DFT results

formula & symmetry & case & expt. & method & remark & result \\
\hline
Cd4HgS4Te & Imm2 & - & - & DFT-HSE06 & - & lattice parameter a 4.277 Å; unit-cell edge length b 4.278 Å; c lattice constant 29.91 Å; density 5.499 g/cm3; nearest-neighbor distance averaged over all atoms 2.588 Å; min. internuclear distance 2.560 Å \\
tetragonal CeNiSb$_2$ & P4/nmm & - & - & DFT-PBEsol & - & lattice parameter a 4.331 Å; c lattice constant 9.350 Å; density 8.376 g/cm3; nearest-neighbor distance averaged over all atoms 2.813 Å; min. internuclear distance 2.554 Å \\
BaMgAu2Ga & I-4m2 & - & - & DFT-r2SCAN & - & lattice parameter a 4.457 Å; c lattice constant 12.09 Å; density 8.647 g/cm3; nearest-neighbor distance averaged over all atoms 2.857 Å; min. internuclear distance 2.699 Å \\
triclinic BaCuSbSe$_3$ & P$\bar{1}$ & Cd dopant on a Sb site, 1 of 6 replaced & - & DFT-r2SCAN & - & lattice parameter a 4.147 Å; unit-cell edge length b 8.930 Å; c lattice constant 9.220 Å; average distance from the impurity site to the 6 nearest atoms 2.860 Å; relative change in volume per atom 0.476 % \\
Ba2MgCu3Sb4 & C222 & Au substituting for Cu (4-fold site), 1 in 9 & - & DFT-r2SCAN & - & lattice parameter a 6.684 Å; unit-cell edge length b 6.716 Å; c lattice constant 11.19 Å; average distance from the impurity site to the 4 nearest atoms 2.932 Å; relative change in volume per atom 0.606 % \\
ZrSHBr & R3m & - & - & r2SCAN+D3(BJ) & - & lattice parameter a 3.546 Å; c lattice constant 19.79 Å; density 4.721 g/cm3; nearest-neighbor distance averaged over all atoms 2.354 Å; average layer spacing d$_{avg}$ 6.596 Å \\
InS & Pnnm & Bi substituting for In, 1 in 16 & - & DFT-r2SCAN & - & lattice parameter a 4.494 Å; unit-cell edge length b 11.02 Å; c lattice constant 3.984 Å; average distance from the impurity site to the 4 nearest atoms 2.765 Å; relative change in volume per atom -0.707 % \\
monoclinic Co$_2$Hf$_3$Ge$_4$ & C2/m & - & - & DFT-r2SCAN & doubtful: a missing or small moment may come from starting with too little spin, or none & lattice parameter a 10.08 Å; unit-cell edge length b 3.967 Å; c lattice constant 7.605 Å \\
trigonal Ti$_8$Si$_2$C$_3$N$_3$ & P$\bar{3}$m1 & Zr dopant on a Ti site (next to 6 N), 12.5% Zr substitution & - & DFT-r2SCAN & - & lattice parameter a 3.065 Å; c lattice constant 22.78 Å; average distance from the impurity site to the 6 nearest atoms 2.255 Å; relative change in volume per atom 3.349 % \\
Pt5Pd2Zn & I4/mmm & Au substituting for Pt (next to 8 Pt and 4 Zn), 1 in 25 & - & DFT-r2SCAN & - & lattice parameter a 3.902 Å; c lattice constant 15.72 Å; average distance from the impurity site to the 12 nearest atoms 2.766 Å; relative change in volume per atom 0.384 % \\
Pb2Sn2SSe3 & P4mm & Bi substituting for Se (site 2 of 3), 1 in 12 & - & DFT-r2SCAN & - & lattice parameter a 4.283 Å; c lattice constant 12.34 Å; average distance from the impurity site to the 6 nearest atoms 3.127 Å; relative change in volume per atom 1.094 % \\
HfZrO4 & I41/a & - & - & DFT-r2SCAN & - & lattice parameter a 5.066 Å; c lattice constant 10.40 Å \\
ZrNb2C3 & Immm & - & - & DFT-r2SCAN & - & lattice parameter a 3.219 Å; unit-cell edge length b 4.553 Å; c lattice constant 9.653 Å; density 7.349 g/cm3; nearest-neighbor distance averaged over all atoms 2.260 Å; min. internuclear distance 2.254 Å \\
hexagonal titanium(IV) telluride & P6$_3$mc & - & TiTe2 (P-3m1): density = 6.28 g/cm³ & r2SCAN+D3(BJ) & - & lattice parameter a 3.762 Å; c lattice constant 13.47 Å; density 6.097 g/cm3; nearest-neighbor distance averaged over all atoms 2.761 Å; average layer spacing d$_{avg}$ 6.734 Å \\
BaNiO2 & Cmcm & - & a = 5.735, b = 9.19, c = 4.755 Å (diffraction, on the paper's own axes) & DFT-r2SCAN & - & lattice parameter a 5.710 Å; unit-cell edge length b 9.250 Å; c lattice constant 4.750 Å \\
triclinic Sn$_3$Ge$_8$Si$_3$ & P1 & - & - & DFT-r2SCAN & - & lattice parameter a 4.103 Å; unit-cell edge length b 7.106 Å; c lattice constant 12.36 Å \\
monoclinic GeSi$_5$ & C2 & - & - & DFT-r2SCAN & - & lattice parameter a 12.25 Å; unit-cell edge length b 5.477 Å; c lattice constant 7.744 Å \\
trigonal Nb₄MoCN₄ & P3m1 & Hf(Nb) center (site 2 of 4), 1 in 16 & - & DFT-r2SCAN & - & lattice parameter a 2.951 Å; c lattice constant 14.35 Å; average distance from the impurity site to the 6 nearest atoms 2.251 Å; relative change in volume per atom 0.399 % \\
monoclinic CaY$_3$Bi$_4$ & P2/c & - & - & DFT-r2SCAN & - & lattice parameter a 7.805 Å; unit-cell edge length b 9.007 Å; c lattice constant 7.774 Å; density 7.368 g/cm3; nearest-neighbor distance averaged over all atoms 3.154 Å; interaxial angle β in the conventional cell 109.5 degrees \\
orthorhombic NbW$_2$Mo$_3$ & Cmmm & - & - & DFT-r2SCAN & - & lattice parameter a 4.502 Å; unit-cell edge length b 9.554 Å; c lattice constant 4.481 Å \\
tetragonal lead titanium oxide & - & Pt dopant on a Pb site, 1 of 6 replaced & - & DFT-r2SCAN & - & lattice parameter a 3.884 Å; c lattice constant 4.384 Å; average distance from the impurity site to the 8 nearest atoms 2.450 Å; relative change in volume per atom 1.399 % \\
tetragonal IrRh$_4$Al$_5$ & P4/mmm & - & - & DFT-r2SCAN & - & lattice parameter a 2.979 Å; c lattice constant 14.91 Å; density 9.268 g/cm3; nearest-neighbor distance averaged over all atoms 2.578 Å; min. internuclear distance 2.574 Å \\
tetragonal BeCu$_2$GeTe$_4$ & I$\bar{4}$ & - & - & DFT-r2SCAN & - & lattice parameter a 5.927 Å; c lattice constant 11.66 Å \\
2H-molybdenum(IV) telluride & - & Se dopant on a Te site, 25% Se substitution & - & r2SCAN+rVV10 & - & lattice parameter a 3.481 Å; c lattice constant 13.90 Å; average distance from the impurity site to the 3 nearest atoms 2.559 Å; relative change in volume per atom -5.306 % \\